PET-OMat-S (machine-learned potential) gives Mg₂STe (P3m1, #156) (under uniaxial strain of -3% in the [0001] direction) an energy relative to the unstrained cell of 3.850 meV/atom and a uniaxial stress, positive in tension of -1.395 GPa. HSE06 hybrid DFT predicts that the silver mercury aluminum selenide AgHg₂AlSe₄ (I-42m, #121) has a calculated smallest direct gap of 0.958 eV. r2SCAN meta-GGA gives the hafnium tungsten niobium silicide HfW₂NbSi₄ (Pm, #6) a calculated band gap of 0.00 eV. HSE06 hybrid DFT predicts that the Ca-Pd-Cu compound Ca₂Pd₃Cu (R-3m, #166) has a density of states within about 0.2 eV of the Fermi level of 0.302 states/eV per atom. r2SCAN meta-GGA predicts that ClHNa₂O (P2₁/m, #11) (remark: doubtful: two programs disagree under PBEsol) has a lattice constant a of 5.838 Å and a β of the conventional cell of 102.2 °. r2SCAN meta-GGA gives the zinc cadmium tin oxide ZnCdSn₃O₈ (Cm, #8) (under uniaxial strain of +1% in the [010] direction) a calculated smallest direct gap of 1.896 eV. HSE06 hybrid DFT predicts that the sodium yttrium bismuth telluride Na₂YBiTe₄ (P2/m, #10) has a calculated band gap of 1.91 eV. DFT (PBEsol) predicts that Al₂S₃SeZn (Cm, #8) has a lowest optical phonon at the zone centre (negative if imaginary) of 107.8 cm⁻¹, a mean electronic relative permittivity of 5.680 and a long-wavelength refractive index (mean over directions) of 2.383. r2SCAN meta-GGA gives the Nb-Rh compound Nb₄Rh (I4/m, #87) a volume of 17.1 Å³/atom. PET-OMAD-S+D3(BJ) (machine-learned potential) gives CaZn3W4O16 (P2) a volume of 11.2 Å³/atom. HSE06 hybrid DFT gives AuLiO₂Te₂Y₂ (P-4m2, #115) (under uniaxial strain of +0.8% in the [100] direction) (remark: without LO-TO splitting) a highest zone-center phonon of 472 cm-1. r2SCAN meta-GGA predicts that the Cu-Sn-Bi compound CuSnBi (F-43m, #216) (at a pressure of 1.5 GPa) has a volume of 23.7 Å³/atom. r2SCAN meta-GGA gives the strontium gold bismuth oxide Sr₂AuBiO₆ (C2/m, #12) a shortest distance from Bi to its first shell of neighbours of 2.041 Å and a longest distance from Bi to its first shell of neighbours of 2.158 Å. r2SCAN meta-GGA predicts that Sc2Se2S (Immm) has a highest zone-centre vibration of the computed cell of 309.7 cm⁻¹. As measured, unstrained TaN (ε, hexagonal B35) has a band gap of 0 eV (a metal, no gap). HSE06 hybrid DFT gives the tantalum nitride TaN (Pm-3m, #221) (cell parameters taken from WN) a calculated band gap of 0.00 eV. PET-OMat-S (machine-learned potential) predicts that HgPbSe2 (P-4m2) (+3% biaxial strain in the (110) plane) has a volume of 35.9 Å³/atom. DFT (PBEsol) gives Ti6CN5 (P-6m2) a formation energy of -1.34 eV/atom. PET-OMAD-S (machine-learned potential) predicts that c-BN has a highest zone-centre vibration of the computed cell of 1120 cm⁻¹. Experiment gives In2S3 (β, I41/amd) a smallest direct gap of 2.0 eV (300 K, optical). GW (G0W0@LDA) predicts that corundum-type In₂S₃ has a calculated smallest direct gap of 1.414 eV. DFT (PBEsol) gives the scandium vanadium oxide ScVO₄ (Cmcm, #63) a lowest optical phonon at the zone centre (negative if imaginary) of 131.3 cm⁻¹, a mean electronic relative permittivity of 4.482 and a long-wavelength refractive index (mean over directions) of 2.117. Measurements on O2Si (P42/mnm) find a highest zone-centre phonon of 966.2 cm⁻¹ (Raman). r2SCAN+D3(BJ) predicts that O₂Si (C222₁, #20) (remark: without LO-TO splitting) has a highest zone-center phonon of 1262 cm-1. HSE06 hybrid DFT predicts that Sc2Ni3Pt (R-3m) has a calculated band gap of 0.00 eV. r2SCAN+rVV10 gives the calcium gallium selenide Ca₂Ga₂Se₅ (P-3m1, #164) (remark: doubtful: it includes the strain energy of another functional's geometry) a formation energy of -1.34 eV/atom. r2SCAN+D3(BJ)-ATM predicts that AlGaLu₂O₁₂W₂ (P-3, #147) has an electron effective mass of 1.24 m_e.